{"compound": "BiBaKF6", "space_group": "#143", "method": "HSE06", "computed lowest direct bandgap [eV]": 7.01, "density ρ [g/cc]": 5.42, "formation energy ΔEcp relative to the most competing phases [meV/atom]": 3}
{"compound": "Mn3Cd2O8", "space_group": "#12", "method": "PBE+U", "density ρ [g/cc]": 5.61}
{"compound": "K3BP2", "space_group": "#71", "method": "r2SCAN", "mean atomic volume [Å³/atom]": 29.6, "experiment": "K3BP2 (C2/c): volume = 29.20 Å³/atom (diffraction)"}
{"compound": "LaTe3 (lanthanum tritelluride)", "space_group": "#63", "method": "r²SCAN+rVV10", "net spin moment [μB/atom]": 0.00}